SnTiSe4 in P-3m1, vanadium-for-Ti substitution, (0001)-oriented, in-plane biaxial strain of +1%, 1 of 4 sites doped by PBE+D3(BJ) -> substitutional energy 1.7 eV
ZnMgCl4 in P2/m, 2D form, layer number N = 1 by HSE06@PBE -> calculated E_g 6.1 eV
wurtzite CdTe in P63mc, (10-10) surface, 15.9 Å film by HSE03 -> calculated E_g^dir 1.781 eV; vs observed: CdTe (P63mc): band gap 1.47 eV (film, UV-Vis absorption)
GaInAg2Se4 in I-4, (100) surface plane, 12.0 Å thick by HSE06@PBE -> CBM depth below vacuum 5.0 eV
NiAuSn8 in C222 by PET-OMat-S (machine-learned potential) -> bulk modulus 49 GPa
1T-tin diselenide in P-3m1, 2D form, layer number N = 1 by rev-vdW-DF2 -> ionization energy 6.2 eV
Zn3CuNi2 in P4/mmm, (110) surface plane, 5.7 Å thick by MACE-MPA-0 (machine-learned potential) -> surface energy σ 1.4 J m⁻²
PtNi2 in P-3m1, (10-11) surface, 6.4 Å film by PBEsol -> mean nearest-neighbor separation 2.410 Å, slab thickness d between the centres of the outermost atoms 5.004 Å, shortest interatomic distance 2.348 Å
NiCoSi4 in P4/mmm, Va_Co (q = 0), supercell size: 24 atoms by PBEsol -> avg. 1NN radial relaxation around the defect (+ outward, − inward) -0.019 Å, maximum host-atom displacement 0.220 Å
hP12-WB2 in P63/mmc by PBEsol -> a-axis length 3.004 Å, c lattice constant 13.94 Å; vs observed: a = 2.985, c = 13.878 Å (W2B5 type, arc-melted, X-ray powder diffraction)
alpha-germanium selenide in Pnma, 2D form, number of layers: 3 by rev-vdW-DF2 -> ionization energy 4.7 eV; vs observed: GeSe (orthorhombic (GeS-type, Pnma)): ionisation energy 5.47 eV (photoemission)
NiCoFe2 in P4/mmm by MACE-MPA-0 (machine-learned potential) -> shear modulus (VRH average) 57.32 GPa, isotropic Young's modulus in the Voigt–Reuss–Hill (VRH) scheme 153.2 GPa, elastic stiffness c11 190.4 GPa, elastic stiffness c12 116.5 GPa, elastic stiffness c13 153.2 GPa, elastic stiffness c33 199.5 GPa
GeSiO4 in Pmn21 by PBE (remark: doubtful: it includes the strain energy of another functional's geometry) -> formation enthalpy -2.0 eV atom⁻¹
TiSnO4 in Pmmm by r2SCAN -> shear modulus (VRH average) 107.8 GPa, isotropic Young's modulus in the Voigt–Reuss–Hill (VRH) scheme 278.2 GPa
Al5PAs4 in Imm2, (100) surface, 4.0 Å film by RPBE -> ionization energy 5.5 eV
CaHCl in P63/mmc by PBE+D3(BJ) (remark: doubtful: it includes the strain energy of another functional's geometry) -> formation enthalpy -1.6 eV atom⁻¹; vs observed: CaHCl (P4/nmm): formation enthalpy -504.2 kJ/mol (at 298 K)
Be4SeS3 in P-43m by LDA -> mixing enthalpy with respect to F-43m BeSe and F-43m BeS 11.04 meV per atom
LuScO3 in P3m1, Ti substituting for Sc, 1 in 6 by LDA -> net spin magnetisation per cell 0.999 μB, highest spin magnetic moment among all atomic sites 0.724 μB
GeSi5N8 in I-4, neutral Ge-on-Si antisite (site 2 of 2), 28-atom cell by HSE06@PBE -> calculated widest gap in the density of states around E_F 5.072 eV, calculated ε(lowest unoccupied) − ε(highest occupied) 5.072 eV
1T-hafnium diselenide, 2D form, number of layers: 4 by PBE -> CBM depth below vacuum 5.1 eV
GaScIn2O6 in R3 by LDA (remark: doubtful: it includes the strain energy of another functional's geometry) -> formation enthalpy -2.5 eV atom⁻¹
perovskite potassium magnesium fluoride by r2SCAN -> atomic volume 13 A^3/atom; vs observed: volume 12.67 Å³/atom (diffraction)
YSi2TaO8 in I-4m2, Va_Si (q = 0) (site 1 of 2), 36-atom simulation cell, with respect to the elemental phases by PBEsol -> ΔE_f 14.3 eV
tantalum tetratelluride in P4/mcc, (100) surface plane, 13.0 Å thick by PET-OMAD-S (machine-learned potential) -> surface energy σ 0.1 J m⁻²
Ni2InSb in Pmn21 by SevenNet-0 (machine-learned potential) -> atomic volume 17 A^3/atom
LuYSe2F2 in R-3m, (11-20) surface plane, 6.1 Å thick by PBE -> mean nearest-neighbor separation 2.456 Å, slab thickness d between the centres of the outermost atoms 4.478 Å, shortest interatomic distance 2.188 Å
α-germanium nitride, Va_N (q = 0) (site 4 of 4), supercell size: 28 atoms by PBE (remark: doubtful: the moment doesn't fit the electron count, so bands are partly filled on this k-mesh) -> net spin magnetisation per cell 0.551 μB, highest spin magnetic moment among all atomic sites 0.065 μB
GeSi2 in C2/m, (001) surface plane, film thickness: 10.1 Å, termination: H by PBE -> ionization energy 4.9 eV
Ta2YLaO8 in C2, Mo_Ta (site 2 of 2), 1/8 substitution by PBEsol -> a-axis length 7.059 Å, lattice parameter b 11.13 Å, c lattice constant 5.086 Å, mean dopant–neighbour distance over the 4 closest atoms 1.872 Å, relative variation of the volume per atom -0.072 %
HfSrLi2Ge2 in P-62m, As_Ge (next to 6 Li), 1/12 substitution by PBEsol -> calculated ε(lowest unoccupied) − ε(highest occupied) 0.000 eV
Cd in Fm-3m, (001) surface, 13.5 Å film by PBE -> surface energy σ 0.5 J m⁻²; vs observed: Cd (phase not stated): mean surface energy 0.67 J/m² (573 K)
TiPI in P3m1, 2D form, layer number N = 1 by PBE (remark: doubtful) -> ionization energy 4.7 eV